Calculated properties

trigonal LaPbSbO6 (P312), -1% biaxial strain in the (11-20) plane / SCAN / calculated band gap 2.5 eV
triclinic AuSeO3 (P-1) / HSE06+D3(BJ) / calculated band gap 1.0 eV
Sr2Mg2PdPtSi4 (C222), +2.25% biaxial strain in the (100) plane / DFT (LDA) / calculated band gap 0.0 eV
tetragonal IrCuAl4 (P4/mcc) / vdW-DF-cx / calculated band gap 0.0 eV
monoclinic ordered In0.5Ga0.5S (C2/c) / DFT-r2SCAN / calculated band gap 0.9 eV
triclinic Ag2ZnGeTe2Se2 (P1) / B3LYP / calculated band gap 1.3 eV
monoclinic In4SnO8 (C2/m), -0.8% uniaxial strain along [001] / DD-RSH-CAM / calculated band gap 4.1 eV
TiCu2Ir (P4mm), on the lattice of TiCu2Al / DFT-r2SCAN / calculated band gap 0.0 eV
rhombohedral CaZn3SeTe3 (R3m), +1.6% biaxial strain in the (0001) plane, other dimensions held / DFT-HSE06 / calculated band gap 2.1 eV
trigonal InAl2BAs4 (P3m1), on the lattice of InAl2BP4 / DFT-HSE06 / calculated band gap 0.2 eV
trigonal ordered MgS0.5Te0.5 (P3m1) / DFT-PBEsol / calculated band gap 1.4 eV
orthorhombic ordered Sn1.5Si1.5Pb (Amm2) / DFT-HSE06 / calculated band gap 0.0 eV
monoclinic Bi2S3 (P21/m) / SCAN+rVV10 / calculated band gap 1.4 eV; vs measured: Bi2S3 (orthorhombic, Pnma): band gap = 1.3 eV
chalcopyrite MgGeP2, +2% biaxial strain in the (100) plane, other dimensions held / HISS+SOC / calculated band gap 2.5 eV; vs measured: unstrained MgGeP2 (sphalerite, F-43m): band gap = 2.0 eV
monoclinic KAg2PO3S (Cm) / DFT (LDA) / calculated band gap 1.1 eV
orthorhombic IBr (Cmcm), on the lattice of ICl / r²SCAN+D3(BJ) / calculated band gap 1.5 eV
tetragonal AlAs (P42/mnm), -3.6% uniaxial strain along [110] / rSCAN / calculated band gap 1.5 eV; vs measured: unstrained AlAs (F-43m): band gap = 2.16 eV
orthorhombic Sn3HfO8 (Immm) / DFT-HSE06 / calculated band gap 3.6 eV
orthorhombic Ti4Mo3Cu (Pmmm) / HISS / calculated band gap 0.0 eV
tetragonal CuIn3Sb2Te2 (P-4m2), -1% uniaxial strain along [100] / BEEF-vdW / calculated band gap 0.0 eV
gamma-InSe (R3m), at 1.5 GPa / B1WC / calculated band gap 1.1 eV; vs measured: InSe (γ, R3m) at ambient pressure: band gap = 1.25 eV (single crystal, 298 K, PL peak energy, exfoliated multilayer flake about 20 nm thick, photoluminescence)
Hf3TiO8 (C2/m) / evGW@r²SCAN / calculated band gap 5.3 eV
tetragonal AgHg2AlO4 (I-42m) / DFT-HSE06 (remark: doubtful) / calculated band gap 0.5 eV
monoclinic RbNa2Sc3Se6 (Cm) / DFT-HSE06 / calculated band gap 2.3 eV